First-principles data

ZrTi2Nb2N5 (Imm2); PBE; ΔHf: -1.4 eV atom⁻¹
FeCl3 (P63/mcm); r²SCAN (remark: doubtful: it includes the strain energy of another functional's geometry); ΔHf: -0.9 eV atom⁻¹ [experimental value: FeCl3 (R-3): formation enthalpy = -399.4 kJ/mol (298.15 K, quoted from published thermochemical data)]
B1 N2 Sc1 (R-3m, No. 166); PBEsol (remark: doubtful: it includes the strain energy of another functional's geometry); ΔHf: -0.4 eV atom⁻¹
C1 P2 V4 (P-62m, No. 189); PBE; ΔHf: -0.8 eV atom⁻¹
delta′-NbN (P63/mmc); revPBE (remark: doubtful: it includes the strain energy of another functional's geometry); ΔHf: -1.0 eV atom⁻¹ [experimental value: NbN (phase not stated): formation enthalpy = -56.2 kcal/mol, or -1.22 eV/atom (298 K)]
As2 Mg1 Pt1 (R3m, No. 160); PW91; ΔHf: -0.1 eV atom⁻¹
Al3 Ga1 N4 (P3m1, No. 156); r²SCAN (remark: doubtful: it includes the strain energy of another functional's geometry); ΔHf: -1.4 eV atom⁻¹
2H-silicon carbide, initialized in the wurtzite phase; r2SCAN+D4; ΔHf: -0.4 eV atom⁻¹ [experimental value: SiC (3C, F-43m): formation enthalpy = -62.7 kJ/mol (298 K)]
Ba2ZrTiO6 (Fm-3m); r²SCAN (remark: doubtful: it includes the strain energy of another functional's geometry); ΔHf: -3.5 eV atom⁻¹
Bi1 Ca1 Sc1 Se2 Te2 (P2/m, No. 10); PBEsol; ΔHf: -1.1 eV atom⁻¹
Ta4BC (I422); PET-OMAD-S (machine-learned potential); ΔHf: -0.4 eV atom⁻¹
O7 Sc2 Si1 Zr1 (Cmc2_1, No. 36); PBE; ΔHf: -3.1 eV atom⁻¹